DFT results

TaP [I41md], -2.4% uniaxial strain along [100], other dimensions held by r²SCAN (remark: without LO-TO splitting) → highest phonon wavenumber at q = 0 (without LO–TO splitting) 421 cm^-1; vs experimental value: unstrained TaP (non-centrosymmetric body-centred tetragonal (NbAs type), I41md): highest zone-centre phonon = 410.9 cm⁻¹ (single crystal, 300 K, polarized micro-Raman)
ordered Ge1.5Si1.5N4 [P-6], +2.4% biaxial strain in the (0001) plane by GGA-PBEsol (remark: without LO-TO splitting) → highest phonon wavenumber at q = 0 (without LO–TO splitting) 931 cm^-1
Al2 Ga2 In1 Sb5 [R3m] by PET-MAD-S 1.6 (machine-learned potential) (remark: without LO-TO splitting) → highest phonon wavenumber at q = 0 (without LO–TO splitting) 320 cm^-1
ordered Sn0.125Ge0.125Si0.75 [R3m], +3.6% biaxial strain in the (0001) plane by SevenNet-0 (machine-learned potential) (remark: without LO-TO splitting) → highest phonon wavenumber at q = 0 (without LO–TO splitting) 401 cm^-1
Mo1 N3 Ta1 W1 [R3], -0.75% biaxial strain in the (0001) plane by r²SCAN (remark: without LO-TO splitting) → highest phonon wavenumber at q = 0 (without LO–TO splitting) 568 cm^-1
ordered InTe0.5Se0.5, 2D form, +1% biaxial strain in its plane by PET-OMat-S (machine-learned potential) (remark: without LO-TO splitting) → highest phonon wavenumber at q = 0 (without LO–TO splitting) 198 cm^-1
magnesium metastannate [R-3], on the lattice of MgTiO3 by GGA-PBE (remark: without LO-TO splitting) → highest phonon wavenumber at q = 0 (without LO–TO splitting) 693 cm^-1
CdBe3S3Se [P3m1] by GGA-PBEsol (remark: without LO-TO splitting) → highest phonon wavenumber at q = 0 (without LO–TO splitting) 633 cm^-1